Calculated properties

B2 VRu [Pm-3m] by GGA-PBEsol → lattice parameter a 2.971 Å, density 9.629 g/cm3, average distance from each atom to its closest neighbor 2.573 Å, average distance d_avg from V to the 8 nearest atoms 2.573 Å [experimental value: a = 2.99 Å (diffraction)]
Sr2Ir2InSi [P4mm] by r²SCAN → lattice parameter a 4.349 Å, c-axis lattice parameter 7.728 Å, density 7.984 g/cm3, average distance from each atom to its closest neighbor 2.715 Å, average distance d_avg from In to the 4 nearest atoms 2.717 Å